Simulation summary

| Crystal | Space group | Case | Theory | Remark | Result | experiment |
|---|---|---|---|---|---|---|
| CoAsTe | P213 | (001) surface, 8.9 Å film | DFT-LDA | - | calculated band gap 0.0 eV | - |
| monoclinic ordered Mg₀.₄Cd₀.₆Te(100) surface | C2 | 5.1 Å thin film | DFT (PBEsol) | - | surface energy 0.4 J/m2 | - |
| 1T-PtTe₂ | - | - | DFT-LDA | - | density of states within about 0.4 eV of the Fermi level 0.400 states/eV per atom | - |
| tetragonal ScY₃Mg₂ | P4/mmm | neutral yttrium monovacancy (VY) (next to 8 Mg and 6 Y), relative to the pure elements, supercell of 54 atoms | r2SCAN+rVV10 | - | defect formation energy 1.9 eV | - |
| CaPS₃ | - | two-dimensional structure | r2SCAN meta-GGA | - | ionization energy 7.2 eV | - |
| AlMoTi₂ | - | slab model of the (110) surface, thickness ~14 Å, Nb replacing the outermost Ti atoms | LDA+SOC | - | density of states within about 0.2 eV of the Fermi level 0.813 states/eV per atom | - |
| delta′-Ti2N | I41/amd | Rh substituting for Ti, 1 in 20 | optB88-vdW | - | density of states within about 0.4 eV of the Fermi level 0.616 states/eV per atom | - |
| monoclinic wolframite NbScO₄(010) surface | - | 5.7 Å thin film | r2SCAN+D3(BJ)-ATM | doubtful: the cells may differ in a second way, such as a distortion that only some of them made, so their differences needn't come from the stated change | surface energy 1.0 J/m2 | - |
| chalcopyrite AlAgS₂ | - | aluminum-site platinum (PtAl), sublattice concentration 1/10 | r2SCAN meta-GGA | - | net spin moment of the cell 3 μB; largest spin moment on one atom 1.063 μB | - |
| triclinic NbTiCr₂N₄ | P1 | - | PBEsol+DMFT | - | largest lasting moment of a d shell in the paramagnet 2.620 μB; largest instantaneous moment of a d shell 2.898 μB | - |
| monoclinic ZnAgCuSiSe₂Te₂ | C2 | - | BEEF-vdW | - | energy of formation -0.2 eV/atom | - |
| monoclinic Cr₂FeKO₈ | C2/m | neutral chromium monovacancy (VCr), 36-atom simulation cell | r2SCAN meta-GGA | not the ground state | largest spin moment on one atom 3.976 μB | - |
| AgIn | P6/mmm | (10-10) surface, 8.2 Å film | r2SCAN meta-GGA | - | mean distance to the nearest neighbour 2.856 Å; distance between the film's outermost nuclei 6.027 Å; shortest distance between two atoms 2.832 Å | - |
| Ge₂O₃ | - | oxygen-site sulfur (SO) in a sheet, sublattice concentration 1/18 | DFT (PBEsol) | doubtful | electron affinity 2.6 eV | - |
| Sr2AuZn4Sn3 | P-4m2 | neutral Sn vacancy (4-fold site), 30-atom cell, from the pure elements | HSE06 hybrid DFT | doubtful: it includes the strain energy of another functional's geometry | defect formation energy 1.2 eV | - |
| TlNiO3 | Pnma | - | HISS | - | density of states within about 0.4 eV of the Fermi level 0.093 states/eV per atom; spin polarisation near the Fermi level 100 %; largest spin moment on one atom 1.279 μB | - |
| rhombohedral WTa₂Hf₂C₅ | R3̄m | - | optB88-vdW | - | density of states within about 0.4 eV of the Fermi level 0.282 states/eV per atom | - |
| cubic GaCu₂Mn(110) surface | Fm3̄m | 4.1 Å thin film | DFT (PBEsol) | - | surface energy 1.6 J/m2 | - |
| trigonal Sn₃Au₃CuIn₂ | P3m1 | indium-site magnesium (MgIn) (4-fold site), sublattice concentration 1/8 | r2SCAN+SOC | - | density of states within about 0.4 eV of the Fermi level 0.335 states/eV per atom | - |
| monoclinic BiSb₅Se₆Te₃ | Cm | two-dimensional structure, 1-layer slab | r2SCAN+D3(BJ) | - | mean distance to the nearest neighbour 2.860 Å; height between the outermost atoms 7.199 Å; lattice constant a 4.112 Å; lattice constant b 21.41 Å | - |
| monoclinic Ag₂RbPS₂Se₂ | C2 | silver-site lead (PbAg), sublattice concentration 1/8 | r2SCAN meta-GGA | - | net spin moment of the cell 1 μB; largest spin moment on one atom 0.257 μB | - |
| ilmenite-type MgGeO3 | R-3 | - | DFT (PBEsol) | - | volume 10 Å³/atom | volume 9.67 Å³/atom (diffraction) |
| trigonal InAuSb | P3m1 | neutral gold monovacancy (VAu), relative to the pure elements, supercell of 27 atoms | optB86b-vdW | doubtful: it includes the strain energy of another functional's geometry | defect formation energy 0.5 eV | - |
| AgAs2 | P21/c | (001) surface, 7.7 Å film | PET-OMat-S (machine-learned potential) | - | surface energy 0.6 J/m2 | - |
| orthorhombic Zn₃Cd₂S₃Se₂(100) surface | Imm2 | 7.9 Å thin film | HSEsol+SOC | doubtful: it includes the strain energy of another functional's geometry | surface energy 0.4 J/m2 | - |
| KNa2NiO2 | I4/mmm | - | LDA+U | - | calculated band gap 0.0 eV | - |
| tetragonal Cd₂Cu₉Ca(100) surface | P4/mbm | 12.4 Å thin film | r2SCAN meta-GGA | - | mean distance to the nearest neighbour 2.534 Å; distance between the film's outermost nuclei 11.10 Å; shortest distance between two atoms 2.391 Å | - |
| V2W6CN7 | P3m1 | P substituting for N (site 7 of 7), 14.3% P | PBEsol+DMFT | - | largest lasting moment of a d shell in the paramagnet 0.237 μB; largest instantaneous moment of a d shell 1.805 μB | - |
| monoclinic ZnCu₃ | C2/m | neutral antisite copper on the zinc sublattice (CuZn), 32-atom simulation cell | r2SCAN meta-GGA | - | mean outward shift of the defect site's first shell of neighbours -0.015 Å; largest shift of a host atom 0.017 Å | - |
| tetragonal Pt₇Ti(100) surface | I4/mmm | 5.8 Å thin film | DFT (PBEsol) | - | density of states within about 0.2 eV of the Fermi level 1.055 states/eV per atom | - |
| YCu2Al3 | P6/mmm | Hg substituting for Al, 1 in 18 | r2SCAN+SOC | doubtful: it includes the strain energy of another functional's geometry | substitution energy 0.4 eV | - |
| tetragonal Al₄Au₃MgSr₂ | P4̄m2 | neutral strontium self-interstitial (Srᵢ), 30-atom simulation cell | r2SCAN+D3(BJ)-ATM | - | density of states within about 0.4 eV of the Fermi level 0.403 states/eV per atom | - |